{"compound": "MoWIr4Si2", "space_group": "P4/mmm", "method": "DFT-PBEsol", "density of states within about 0.2 eV of the Fermi energy [states/eV per atom]": 0.451}
{"compound": "Ti3Mo2", "space_group": "R-3m, No. 166", "method": "DFT-PBEsol", "density of states within about 0.2 eV of the Fermi energy [states/eV per atom]": 1.274}
{"compound": "Hf6IrGa2", "space_group": "P-62m, No. 189", "system": "under 8 GPa pressure", "method": "DFT (r2SCAN)", "density of states within about 0.2 eV of the Fermi energy [states/eV per atom]": 0.868}
{"compound": "Al3Ga", "space_group": "Pm-3m, No. 221", "method": "DFT (LDA)", "remark": "doubtful", "density of states within about 0.2 eV of the Fermi energy [states/eV per atom]": 0.385}
{"compound": "CsCl-type FeAl", "system": "shear strain of +3% between the [001] and [110] directions", "method": "DFT-PBEsol", "density of states within about 0.2 eV of the Fermi energy [states/eV per atom]": 1.107, "average v_F [10⁵ m/s]": 3.133, "spin polarization ratio near the Fermi energy [%]": -72.46, "largest on-site spin moment [Bohr magnetons]": 0.705, "strain energy per atom [meV per atom]": 4.850, "σ_shear [GPa]": 4.537, "observed": "unstrained FeAl (Pm-3m): ordered moment 0 μB (for Fe)"}
{"compound": "Fe7Ni", "space_group": "Pmmm, No. 47", "system": "+2% (100) biaxial strain", "method": "DFT-PBEsol", "density of states within about 0.2 eV of the Fermi energy [states/eV per atom]": 1.104, "spin polarization ratio near the Fermi energy [%]": -13.80, "largest on-site spin moment [Bohr magnetons]": 2.578, "mean biaxial stress (tension positive) [GPa]": 4.059}
{"compound": "RbCo2Se2", "space_group": "I4/mmm, No. 139", "system": "using the CsCo2Se2 cell parameters", "method": "DFT-PBEsol", "density of states within about 0.2 eV of the Fermi energy [states/eV per atom]": 0.832, "spin polarization ratio near the Fermi energy [%]": 37.92, "largest on-site spin moment [Bohr magnetons]": 0.848, "MAE (positive for easy axis) [meV per atom]": -0.250, "uniaxial magnetocrystalline anisotropy constant K_u (positive for easy axis) [MJ/m³]": -1.913, "m_L (most magnetic element) [Bohr magnetons]": 0.018, "observed": "unstrained RbCo2Se2 (I4/mmm): ordered moment 0.59 μB (single crystal, for Co, SQUID-VSM magnetisation)"}
{"compound": "SnTe2", "space_group": "Pnnm, No. 58", "method": "DFT (LDA)", "density of states within about 0.2 eV of the Fermi energy [states/eV per atom]": 0.390}
{"compound": "Ta2Mo3C2N3", "space_group": "P3m1, No. 156", "method": "vdW-DF3-opt2", "density of states within about 0.2 eV of the Fermi energy [states/eV per atom]": 0.208}
{"compound": "Li2LaRuO6", "space_group": "Fm-3m, No. 225", "method": "SCAN", "density of states within about 0.2 eV of the Fermi energy [states/eV per atom]": 0.396}
{"compound": "Sc3Ni2Hg", "space_group": "P4/mmm, No. 123", "method": "BEEF-vdW", "density of states within about 0.2 eV of the Fermi energy [states/eV per atom]": 0.743}
{"compound": "Zr2TiRh3", "space_group": "Immm", "method": "TM", "density of states within about 0.2 eV of the Fermi energy [states/eV per atom]": 0.492}
{"compound": "UPSe", "space_group": "P4/nmm", "method": "DFT (r2SCAN)", "density of states within about 0.2 eV of the Fermi energy [states/eV per atom]": 0.866, "spin polarization ratio near the Fermi energy [%]": 84.80, "largest on-site spin moment [Bohr magnetons]": 2.280, "observed": "ordered moment 1.35 μB (for U, 4 K, neutron powder diffraction)"}
{"compound": "TiAl2", "space_group": "Cmmm", "system": "+0.75% biaxial strain in the (100) plane", "method": "hybrid DFT (HSE06)", "density of states within about 0.2 eV of the Fermi energy [states/eV per atom]": 0.299, "strain energy per atom [meV per atom]": 1.272, "mean biaxial stress (tension positive) [GPa]": 1.766}
{"compound": "CrCoCuCd", "space_group": "P4/nmm, No. 129", "method": "DFT-PBEsol", "density of states within about 0.2 eV of the Fermi energy [states/eV per atom]": 1.249, "spin polarization ratio near the Fermi energy [%]": 58.97, "largest on-site spin moment [Bohr magnetons]": 2.393}
{"compound": "PdNiIn2Bi", "space_group": "P3m1, No. 156", "system": "+2.25% (10-10) biaxial strain", "method": "WC", "density of states within about 0.2 eV of the Fermi energy [states/eV per atom]": 0.488}
{"compound": "TiCu6Al", "space_group": "Pmm2, No. 25", "method": "MGGAC", "density of states within about 0.2 eV of the Fermi energy [states/eV per atom]": 0.422}
{"compound": "TiRhCoCu", "space_group": "F-43m", "method": "r2SCAN-L", "density of states within about 0.2 eV of the Fermi energy [states/eV per atom]": 0.947, "average v_F [10⁵ m/s]": 2.189, "spin polarization ratio near the Fermi energy [%]": -66.76, "largest on-site spin moment [Bohr magnetons]": 0.901}
{"compound": "TiPdGe", "space_group": "P-62m, No. 189", "system": "+1.6% strain applied along the [0001] axis", "method": "hybrid DFT (HSE06)", "density of states within about 0.2 eV of the Fermi energy [states/eV per atom]": 0.265, "strain energy per atom [meV per atom]": 1.589, "uniaxial stress (+ tensile, − compressive) [GPa]": 1.929}
{"compound": "LiEuBi", "space_group": "P6_3/mmc, No. 194", "system": "using the LiBaBi cell parameters", "method": "LDA (VWN)", "remark": "doubtful", "density of states within about 0.2 eV of the Fermi energy [states/eV per atom]": 0.742}
{"compound": "RbRuS2", "space_group": "C2/c", "system": "at 6 GPa", "method": "hybrid DFT (HSE06)", "remark": "doubtful: the average over energy may be far from the value at the Fermi level itself, and can even change the other way", "density of states within about 0.2 eV of the Fermi energy [states/eV per atom]": 0.269}
{"compound": "Ag2Cd2InGa", "space_group": "Pm", "system": "+3.6% biaxial strain in the (001) plane", "method": "PBEsol+D3(BJ)", "density of states within about 0.2 eV of the Fermi energy [states/eV per atom]": 0.343}
{"compound": "Co4Pd3Ir", "space_group": "Immm, No. 71", "method": "SCAN+rVV10", "density of states within about 0.2 eV of the Fermi energy [states/eV per atom]": 0.777, "spin polarization ratio near the Fermi energy [%]": -40.99, "largest on-site spin moment [Bohr magnetons]": 2.104}
{"compound": "Pd2Pt4Ge3", "space_group": "Amm2, No. 38", "system": "-1% strain applied along the [010] axis", "method": "DFT (r2SCAN)", "density of states within about 0.2 eV of the Fermi energy [states/eV per atom]": 0.221, "strain energy per atom [meV per atom]": 0.603, "uniaxial stress (+ tensile, − compressive) [GPa]": -1.094}